PBEsol gives a (001) film of Au2SnBi (about 8 Å thick ({10-10} on the underlying hexagonal axes)) a unit-cell edge length a of 4.376 Å, a lattice parameter b of 5.540 Å, a ⟨d_NN⟩ of 2.798 Å and a thickness d from the bottommost to the topmost atom of 6.258 Å. r2SCAN gives the point defect Cd_Zn in Zn₂Sn₂PAs₃ (space group No. 5) (1 in 12) a unit-cell edge length a of 13.05 Å, a lattice parameter b of 5.839 Å, a unit cell dimension c of 5.819 Å, a mean distance between the dopant and its 4 nearest neighbours of 2.600 Å and a lattice volume change on a per-atom basis of 0.987 %. r2SCAN gives ZrNb₅N₆ (space group No. 187) a unit-cell edge length a of 2.999 Å and a unit cell dimension c of 16.73 Å. r2SCAN gives the point defect Cu_Si in Fe₅Si₃ (space group No. 193) (1 in 12) a unit-cell edge length a of 6.742 Å, a unit cell dimension c of 4.651 Å, a mean distance between the dopant and its 11 nearest neighbours of 2.491 Å and a lattice volume change on a per-atom basis of 1.163 %. r2SCAN gives the point defect Nb_Ti in TiCoPtAl (space group No. 160) (1 in 8) a unit-cell edge length a of 4.305 Å, a unit cell dimension c of 10.53 Å, a mean distance between the dopant and its 8 nearest neighbours of 2.653 Å and a lattice volume change on a per-atom basis of 1.001 %. PBEsol gives the point defect Fe_Cu in GdAuCu₄ (space group No. 216) (1 in 16) a unit-cell edge length a of 7.042 Å, a mean distance between the dopant and its 6 nearest neighbours of 2.480 Å and a lattice volume change on a per-atom basis of 0.110 %. r2SCAN predicts that the point defect Si_Al in SrBi₂Al₂O₇ (space group No. 155) (1 in 8) has a unit-cell edge length a of 5.421 Å, a unit cell dimension c of 23.17 Å, a mean distance between the dopant and its 4 nearest neighbours of 1.636 Å and a lattice volume change on a per-atom basis of -1.282 %. r2SCAN gives the point defect Si_Al in SrNiAl₂ (space group No. 63) (1 in 16) a unit-cell edge length a of 4.087 Å, a lattice parameter b of 11.38 Å, a unit cell dimension c of 7.115 Å, a mean distance between the dopant and its 6 nearest neighbours of 2.518 Å and a lattice volume change on a per-atom basis of -0.903 %. r2SCAN gives Sn substituting for Al (next to 3 N) in Ga3Al3N4As2 (space group P3m1) (1 in 9) a unit-cell edge length a of 3.431 Å, a unit cell dimension c of 17.34 Å, a mean distance between the dopant and its 3 nearest neighbours of 2.505 Å and a lattice volume change on a per-atom basis of 3.344 %. HSE06 predicts that the point defect Se_O (site 2 of 2) in trirutile-type magnesium ditantalate (1 in 24) has a unit-cell edge length a of 4.787 Å, a unit cell dimension c of 9.299 Å, a mean distance between the dopant and its 3 nearest neighbours of 2.461 Å and a lattice volume change on a per-atom basis of 3.970 %. r2SCAN gives the point defect Ag_Pd (site 2 of 3) in Pd₃Cu₃In₂ (space group No. 47) (1 in 12) a unit-cell edge length a of 3.983 Å, a lattice parameter b of 3.963 Å, a unit cell dimension c of 7.619 Å, a mean distance between the dopant and its 12 nearest neighbours of 2.797 Å and a lattice volume change on a per-atom basis of 0.734 %. r2SCAN gives the point defect Cd_Ga in Ca₂AuGa (space group No. 225) (1 in 8) a unit-cell edge length a of 7.273 Å, a mean distance between the dopant and its 8 nearest neighbours of 3.211 Å and a lattice volume change on a per-atom basis of 0.768 %. r2SCAN gives vanadium at the titanium position in Ag₃TiF₇ (space group No. 160) (1 in 4) a unit-cell edge length a of 7.190 Å, a unit cell dimension c of 9.713 Å, a mean distance between the dopant and its 7 nearest neighbours of 1.927 Å and a lattice volume change on a per-atom basis of -0.296 %. In the lab, PdAl (rhombohedral, R-3) shows a density of 7.75 g/cm³ (298 K, X-ray density, X-ray diffraction). r2SCAN predicts that PdAl (space group Pnma) has a unit-cell edge length a of 6.033 Å, a lattice parameter b of 3.047 Å, a unit cell dimension c of 6.644 Å, a volumetric mass density of 7.256 g/cc, a ⟨d_NN⟩ of 2.531 Å and an average distance from Pd to its 10 nearest neighbors of 2.747 Å. r2SCAN gives HgZn2O3 (space group Fdd2) a unit-cell edge length a of 6.767 Å, a lattice parameter b of 20.44 Å and a unit cell dimension c of 9.325 Å. As measured, GaTaO4 (P2/c) has a = 4.593, b = 5.569, c = 4.965 Å (298 K, synchrotron powder XRD, on the paper's own axes). HSE06 predicts that wolframite-type gallium orthotantalate (space group No. 13) has a unit-cell edge length a of 4.596 Å, a lattice parameter b of 5.572 Å, a unit cell dimension c of 4.963 Å, a volumetric mass density of 8.221 g/cc, a ⟨d_NN⟩ of 1.927 Å and an angle β between the conventional lattice vectors a and c of 90.40 deg.